Computed values

Crystal  Space group  Theory  Result  experiment
ilmenite-type SnMgO3  -  HSE06 hybrid DFT  ρ 5.638 g/cm3; ⟨dNN⟩ 2.034 Å; unit-cell parameter a 5.258 Å; c-axis lattice parameter 14.10 Å; average bond length from Mg to its 6 closest atoms 2.127 Å  a = 5.25, c = 14.09 Å (ilmenite, X-ray diffraction)
BiSb5Se9  Cm, No. 8  HSE06+D3  ρ 6.152 g/cm3; ⟨dNN⟩ 2.806 Å; unit-cell parameter a 6.985 Å; unit-cell parameter b 12.09 Å; c-axis lattice parameter 10.05 Å; angle β between the conventional lattice vectors a and c 103.4 deg  -
Ga2AlIr3Sr3Ba3  Cm, No. 8  DFT (PBEsol)  ρ 5.853 g/cm3; ⟨dNN⟩ 2.862 Å; unit-cell parameter a 7.496 Å; unit-cell parameter b 12.99 Å; c-axis lattice parameter 8.632 Å; angle β between the conventional lattice vectors a and c 106.8 deg  -
Rb2AsSnH  P21/m  HSE06 hybrid DFT  ρ 3.787 g/cm3; ⟨dNN⟩ 2.420 Å; unit-cell parameter a 7.020 Å; unit-cell parameter b 4.180 Å; c-axis lattice parameter 11.18 Å; angle β between the conventional lattice vectors a and c 102.2 deg  -
Sn2Hg2Ag3CuTe8  C2, No. 5  DFT (PBEsol)  ρ 6.662 g/cm3; ⟨dNN⟩ 2.687 Å; unit-cell parameter a 9.004 Å; unit-cell parameter b 12.54 Å; c-axis lattice parameter 9.038 Å; angle β between the conventional lattice vectors a and c 90.00 deg  -
AuCu3Ag10  Pm, No. 6  DFT (PBEsol)  ρ 11.14 g/cm3; ⟨dNN⟩ 2.712 Å; c-axis lattice parameter 15.95 Å; angle β between the conventional lattice vectors a and c 95.88 deg; average bond length from Cu to its 12 closest atoms 2.727 Å; average bond length from Au to its 12 closest atoms 2.770 Å  -
Ir2Ag6Ru  Immm, No. 71  DFT (PBEsol)  ρ 13.35 g/cm3; ⟨dNN⟩ 2.619 Å; unit-cell parameter a 4.183 Å; unit-cell parameter b 7.919 Å; c-axis lattice parameter 8.507 Å; average bond length from Ir to its 12 closest atoms 2.813 Å  -
Au2O3  Fdd2, No. 43  HSE06 hybrid DFT  ρ 11.03 g/cm3; ⟨dNN⟩ 1.966 Å; unit-cell parameter a 10.51 Å; unit-cell parameter b 12.82 Å; c-axis lattice parameter 3.953 Å; average bond length from Au to its 4 closest atoms 2.008 Å  density = 10.61 g/cm³, a = 10.52, b = 12.827, c = 3.838 Å (diffraction, on the paper's own axes)
YGaI2Cl2  P-1  rVV10  ρ 3.804 g/cm3; ⟨dNN⟩ 2.838 Å; unit-cell parameter a 7.767 Å; unit-cell parameter b 7.981 Å; c-axis lattice parameter 8.423 Å; average bond length from I to its 3 closest atoms 3.163 Å  -
BeSeO  P213, No. 198  HSE06 hybrid DFT  ρ 5.073 g/cm3; ⟨dNN⟩ 1.910 Å; unit-cell parameter a 5.144 Å; average distance between each O atom and its closest neighbour 1.843 Å; average distance between each Se atom and its closest neighbour 1.843 Å  -
SnSiS2Se2  P-1, No. 2  HSE06+D3  ρ 4.463 g/cm3; ⟨dNN⟩ 2.433 Å; average bond length from Si to its 6 closest atoms 2.404 Å  -
Ga5AlIn2Sb2As6  Fmm2, No. 42  HSE06 hybrid DFT  ρ 5.231 g/cm3; ⟨dNN⟩ 2.526 Å; unit-cell parameter a 8.336 Å; unit-cell parameter b 8.340 Å; c-axis lattice parameter 23.71 Å; average bond length from Al to its 4 closest atoms 2.560 Å  -
SnAgSb  Pbca, No. 61  DFT (PBEsol)  ρ 7.877 g/cm3; ⟨dNN⟩ 2.804 Å; unit-cell parameter a 7.241 Å; unit-cell parameter b 7.440 Å; c-axis lattice parameter 10.90 Å; average bond length from Ag to its 6 closest atoms 2.894 Å  -
Ni2VTiSiGe3  C2/m, No. 12  r2SCAN meta-GGA  ρ 7.214 g/cm3; ⟨dNN⟩ 2.533 Å; unit-cell parameter a 6.961 Å; unit-cell parameter b 8.283 Å; c-axis lattice parameter 5.066 Å; angle β between the conventional lattice vectors a and c 133.2 deg  -
CuFe2Hf2  C2/c, No. 15  r2SCAN meta-GGA  ρ 11.77 g/cm3; ⟨dNN⟩ 2.388 Å; unit-cell parameter a 8.800 Å; unit-cell parameter b 4.895 Å; c-axis lattice parameter 7.273 Å; angle β between the conventional lattice vectors a and c 106.5 deg  -
Sn4TeS7  Fmm2  r2SCAN+D3(BJ)  ρ 4.177 g/cm3; ⟨dNN⟩ 2.443 Å; unit-cell parameter a 7.560 Å; unit-cell parameter b 7.695 Å; c-axis lattice parameter 22.60 Å; average bond length from S to its 2 closest atoms 2.422 Å  -
Pb3STeSe  C2/m, No. 12  DFT (PBEsol)  ρ 8.196 g/cm3; ⟨dNN⟩ 3.033 Å; unit-cell parameter a 22.56 Å; unit-cell parameter b 4.350 Å; c-axis lattice parameter 7.532 Å; angle β between the conventional lattice vectors a and c 109.4 deg  -
HgSnZnMgTe4  C2, No. 5  DFT (PBEsol)  ρ 5.472 g/cm3; ⟨dNN⟩ 2.743 Å; average bond length from Hg to its 4 closest atoms 2.832 Å; average bond length from Sn to its 4 closest atoms 3.051 Å  -
TiNb2Ba3O9  P-3m1, No. 164  r2SCAN meta-GGA  ρ 6.494 g/cm3; ⟨dNN⟩ 2.197 Å; unit-cell parameter a 5.752 Å; c-axis lattice parameter 7.048 Å; average bond length from Nb to its 6 closest atoms 2.037 Å  -
Al6NP3As2  Pm, No. 6  r2SCAN meta-GGA  ρ 3.019 g/cm3; ⟨dNN⟩ 2.224 Å; unit-cell parameter a 6.548 Å; unit-cell parameter b 3.792 Å; c-axis lattice parameter 9.273 Å; angle β between the conventional lattice vectors a and c 90.48 deg  -
BaCa5As6  Amm2  r2SCAN meta-GGA  ρ 3.868 g/cm3; ⟨dNN⟩ 2.797 Å; unit-cell parameter a 6.002 Å; unit-cell parameter b 13.89 Å; c-axis lattice parameter 8.110 Å; average bond length from Ca to its 6 closest atoms 3.073 Å  -
Sr7PbO8  Fm-3m  r2SCAN+rVV10  ρ 5.744 g/cm3; ⟨dNN⟩ 2.562 Å; unit-cell parameter a 10.31 Å; average bond length from Pb to its 4 closest atoms 2.621 Å; average bond length from Sr to its 4 closest atoms 2.572 Å  -
PbInZn4Si2As8  Amm2, No. 38  r2SCAN meta-GGA  ρ 5.472 g/cm3; ⟨dNN⟩ 2.423 Å; unit-cell parameter a 8.112 Å; unit-cell parameter b 8.137 Å; c-axis lattice parameter 11.39 Å; average bond length from In to its 4 closest atoms 2.636 Å  -
Zr2Si  P-62m, No. 189  r2SCAN meta-GGA  ρ 5.877 g/cm3; ⟨dNN⟩ 2.787 Å; unit-cell parameter a 7.382 Å; c-axis lattice parameter 3.782 Å; average bond length from Zr to its 11 closest atoms 3.060 Å  Zr2Si (C16 tetragonal, I4/mcm): density = 5.96 g/cm³
CsHBr2  I4/mcm  r2SCAN meta-GGA  ρ 3.486 g/cm3; ⟨dNN⟩ 2.213 Å; unit-cell parameter a 7.757 Å; c-axis lattice parameter 9.301 Å; average bond length from Cs to its 8 closest atoms 3.742 Å  -
Ru4Fe4Ir  I4/mmm, No. 139  DFT (PBEsol)  ρ 12.39 g/cm3; ⟨dNN⟩ 2.573 Å; unit-cell parameter a 7.781 Å; c-axis lattice parameter 3.631 Å; average bond length from Ru to its 12 closest atoms 2.588 Å; average bond length from Fe to its 12 closest atoms 2.582 Å  -
Ru2MnSc2Hf  I4/mmm, No. 139  DFT (PBEsol)  ρ 9.028 g/cm3; ⟨dNN⟩ 2.728 Å; unit-cell parameter a 4.500 Å; c-axis lattice parameter 19.09 Å; average bond length from Sc to its 14 closest atoms 2.941 Å; average bond length from Hf to its 14 closest atoms 2.933 Å  -
Os4Sb4TeS3  P1, No. 1  HSE06 hybrid DFT  ρ 10.56 g/cm3; ⟨dNN⟩ 2.454 Å; unit-cell parameter a 6.250 Å; unit-cell parameter b 6.305 Å; c-axis lattice parameter 6.339 Å; average bond length from Te to its 4 closest atoms 2.570 Å  -
Al2GaB2P5  Imm2, No. 44  r2SCAN meta-GGA  ρ 3.014 g/cm3; ⟨dNN⟩ 2.110 Å; unit-cell parameter a 3.556 Å; unit-cell parameter b 17.89 Å; c-axis lattice parameter 5.200 Å; average distance between each P atom and its closest neighbour 2.031 Å  -
Pt2AuLa  Cmcm, No. 63  r2SCAN meta-GGA  ρ 14.37 g/cm3; ⟨dNN⟩ 2.795 Å; unit-cell parameter a 4.280 Å; unit-cell parameter b 11.04 Å; c-axis lattice parameter 7.101 Å; average bond length from Pt to its 5 closest atoms 2.763 Å  -
BaSr3PBr5  Imm2  HSE06 hybrid DFT  ρ 3.865 g/cm3; ⟨dNN⟩ 3.101 Å; unit-cell parameter a 4.613 Å; unit-cell parameter b 8.517 Å; c-axis lattice parameter 18.17 Å; average bond length from Sr to its 6 closest atoms 3.138 Å  -
HgRb  P-1, No. 2  r2SCAN meta-GGA  ρ 5.564 g/cm3; ⟨dNN⟩ 3.367 Å; unit-cell parameter a 6.926 Å; unit-cell parameter b 7.261 Å; c-axis lattice parameter 7.395 Å; average bond length from Rb to its 13 closest atoms 4.096 Å  -